Measurements on BaTi2O5 (C2) find an optical gap of 3.4 eV (roughly, at an unstated temperature, from the optical absorption edge, on a single crystal).
Task: estimate the PBEsol-1/2 result for BT2 (BaTi₂O₅) in No. 12.
Answer: E_g (PBEsol-1/2) 3.18 eV